Calculations on Ru2PtNiAl4 [P4mm] with DFT (r2SCAN) yield a N(E) within ~0.2 eV of E$_{F}$ of 0.379 states/eV per atom.
Calculations on orthorhombic Ga$_{4}$Al$_{3}$N$_{4}$As$_{3}$ [No. 44] with PET-OMat-S (machine-learned potential) yield a volume per atom of 15.5 Å³ per atom.
Calculations on WIr5 [Amm2] with DFT (r2SCAN) yield a maximum first-shell W–neighbour separation r$_{max}$ of 2.772 angstrom.
Calculations on tetragonal zinc nickel nitride (ZnNiN) [No. 123] (lattice fixed to that of MgNiN) with PBEsol+DMFT yield a long-time d-shell moment in the paramagnet (maximum over sites) of 0.211 μB, a largest instantaneous d-shell magnetic moment of 1.032 μB and a ratio of the quasiparticle effective mass to the band mass of 1.594.
Calculations on Sr2CoO2Cl2 [I4/mmm] with v2-sregTM yield a net magnetic moment μ of 0.36 μB per atom.
With r²SCAN-L, we obtain for hexagonal palladium boride (Pd$_{2}$B) [No. 194] a volume per atom of 12.7 Å³ per atom. In the lab, Pd2B (Pnnm) shows a volume of 12.47 Å³/atom (diffraction).
With DFT-PBEsol, we obtain for rammelsbergite (NiAs$_{2}$) (under biaxial strain of +2.25% in the (001) plane, other dimensions fixed) a N(E) within ~0.2 eV of E$_{F}$ of 0.426 states/eV per atom, a strain energy per atom of 13.93 meV per atom and an average in-plane stress (tensile positive) of 6.101 GPa.
With PBEsol+SOC, we obtain for BaMg2AgSi [I4mm] a calculated VBM–CBM gap of 0.00 eV.
Calculations on tetragonal ZnIn$_{8}$ intermetallic [No. 139] with MS-B86bl (remark: doubtful) yield a N(E) within ~0.2 eV of E$_{F}$ of 0.394 states/eV per atom.
With MACE-MPA-0 (machine-learned potential), we obtain for monoclinic lanthanum aluminum selenide (LaAlSe$_{2}$) [No. 8] (at 3 GPa) a volume per atom of 24.2 Å³ per atom.
Calculations on L12 Fe$_{3}$Pt (+4.5% [110] uniaxial strain, lateral dimensions fixed) with DFT (r2SCAN) (remark: doubtful) yield a strain energy per atom of 11.81 meV per atom.
With DFT (LDA), we obtain for a sheet of ScGeBiTe4 (+0.75% biaxial strain in its plane) a harmonic mean of the directional hole effective masses of 0.513 m_0.
Calculations on tetragonal Pt$_{2}$CoRu$_{5}$Al$_{8}$ intermetallic [No. 139] with vdW-DF2 yield a N(E) within ~0.4 eV of E$_{F}$ of 0.478 states/eV per atom.
Calculations on monoclinic NiAu$_{2}$CuSn$_{4}$ intermetallic [No. 12] with SG4 yield a N(E) within ~0.2 eV of E$_{F}$ of 0.349 states/eV per atom.
With DFT-PBEsol, we obtain for cubic strontium scandium niobium oxide (Sr$_{2}$ScNbO$_{6}$) [No. 225] an average electron effective mass of 0.57 m_0.
With MACE-MPA-0 (machine-learned potential), we obtain for orthorhombic CdSiAsP [No. 24] a ΔE$_{f}$ of -0.17 eV per atom.